Computed values

Al1 Ga1 In2 S6 [#8]
functional: GGA-PBEsol
CBM effective mass: 0.45 m_e

Mo1 Nb1 [#65], [010], [001] shear strain component = +5.4%
functional: GGA-PBE
mean nearest-neighbour distance: 2.782 Å
shortest bond length from Nb to its first coordination sphere: 2.782 Å
longest Nb–neighbour distance in the first coordination sphere: 2.812 Å

strontium hafnium oxide (SrHfO3) [#63]
functional: PET-MAD-S 1.6+D3(BJ) (machine-learned potential)
energy per atom referenced to the Pnma structure: 5.91 meV per atom

AuCu3-type ThSn3 [Pm-3m]
functional: SevenNet-0 (machine-learned potential)
ΔHf: -0.46 eV per atom

wurtzite gallium mononitride
functional: rSCAN
computed min. direct gap: 2.328 eV
experimental value: band gap 3.4 eV (wurtzite, at Γ)

Cu2SSe [P-6m2]
functional: GGA-PBEsol
remark: doubtful: it includes the strain energy of another functional's geometry
ΔHf: -0.13 eV per atom

Ca2 Fe1 Mn1 Si2 [#115], [001], [100] shear strain component = +4.5%
functional: GGA-PBEsol
density of states N(E) averaged over approximately EF ± 0.2 eV: 0.652 states/eV per atom
spin polarization near EF: -12.72 %
maximum site-projected spin moment: 2.061 Bohr magnetons
total energy per atom referenced to zero strain: 5.209 meV per atom
τ: 1.938 GPa

ZnHgBr4, sheet, +2.4% biaxial strain in its plane
functional: GGA-PBE
ionization energy: 7.07 eV

B1 strontium monotelluride, under uniaxial strain of +1% in the [111] direction
functional: GW (G0W0@PBE)
computed band gap: 2.89 eV
experimental value: unstrained SrTe (Fm-3m): smallest direct gap 3.6 eV (optical spectroscopy)

Al1 Ga1 Te3 [#12]
functional: GGA-PBE
computed band gap: 0.00 eV

Hf1 I2 P2 Sn1 [#6], (100) biaxial strain, ε = -2%
functional: PBE+D3(BJ)
volume per atom: 27.0 A^3/atom

Ge1 N4 Si2 [#6]
functional: HSE06@PBE
computed band gap: 5.24 eV

ε-Cu3Sb [Pmmn]
functional: GGA-PBE
density of states N(E) averaged over approximately EF ± 0.2 eV: 0.281 states/eV per atom

Y3In2AlN6 [P4mm]
functional: r²SCAN
remark: doubtful: the result may have an error that comes from the set-up or the analysis
CBM effective mass: 0.22 m_e

lutecium (Lu) [#194]
functional: r²SCAN
remark: without LO-TO splitting
top zone-centre optical mode: 127 cm⁻¹

cadmium dichloride (CdCl2) [#166], under uniaxial strain of +1% in the [11-20] direction
functional: LDA
volume per atom: 23.0 A^3/atom
experimental value: unstrained CdCl2 (R-3m): volume 24.94 Å³/atom (diffraction)

Mo1 N3 Ta1 W1 [#146], (0001) biaxial strain, ε = +0.75%
functional: GGA-PBE
strain along the (0001) plane normal: -0.440 %

dimagnesium silicate (Mg2SiO4) [#164]
functional: GGA-PBEsol
lowest ω_opt(Γ) (< 0 if imaginary): 145.3 cm⁻¹

B2 YMg
functional: r²SCAN
density of states N(E) averaged over approximately EF ± 0.2 eV: 1.135 states/eV per atom
Fermi velocity averaged over the Fermi surface: 3.572 10⁵ m/s

Al3 O6 Y1 [#12], (001) biaxial strain, ε = -3.6%
functional: GW (G0W0@PBEsol)
computed min. direct gap: 7.191 eV

Li2 Mn1 O8 V3 [#160]
functional: GGA-PBEsol
volume per atom: 9.9 A^3/atom

ordered Cd0.5Zn0.5S [#160]
functional: GGA-PBE
lowest ω_opt(Γ) (< 0 if imaginary): 55.62 cm⁻¹

InS [I4/mcm]
functional: GGA-PBEsol
computed band gap: 0.21 eV
experimental value: InS (orthorhombic, Pnnm): band gap 1.9 eV

Zn3Ga2O6 [R3m]
functional: MACE-MPA-0 (machine-learned potential)
remark: without LO-TO splitting
top zone-centre optical mode: 614 cm⁻¹

Li2 Nb1 O6 Ta1 [#146], (0001) biaxial strain, ε = -0.75%
functional: SevenNet-l3i5 (machine-learned potential)
volume per atom: 11.5 A^3/atom

La3FeAl2O9 [P4/mmm], at 4 GPa
functional: r²SCAN
remark: doubtful: the k-mesh, or the interpolation on it, may be too coarse
net spin moment: 0.17 μB per atom

In2 Li1 Pt1 [#225]
functional: GGA-PBEsol
unit-cell parameter a: 6.506 Å
ρ: 10.41 g/cm^3
mean nearest-neighbour distance: 2.817 Å

C1 Cu2 N2 [#139]
functional: WC
Debye temperature (elastic): 339.5 K

Al4 As3 In1 P2 [#160], under uniaxial strain of +2% in the [0001] direction
functional: PET-OMAD-S (machine-learned potential)
total energy per atom referenced to zero strain: 3.353 meV per atom
uniaxial stress (+ tensile, − compressive): 2.347 GPa

Al1 Bi2 O6 Sc1 [#146]
functional: SevenNet-l3i5 (machine-learned potential)
remark: without LO-TO splitting
top zone-centre optical mode: 670 cm⁻¹

C2 Hf1 Si1 [#186]
functional: SevenNet-0 (machine-learned potential)
Hill shear modulus: 68.29 GPa
E_Hill: 183.2 GPa
single-crystal elastic constant C11: 313.1 GPa
single-crystal elastic constant C12: 146.3 GPa
single-crystal elastic constant C13: 145.7 GPa
single-crystal elastic constant C33: 244.4 GPa

Hg1 Mg1 Te3 Zn1 [#8]
functional: r2SCAN+SOC
remark: doubtful: it includes the strain energy of another functional's geometry
energy relative to the P3m1 ordering with 33% unlike pairs: 0.572 meV per atom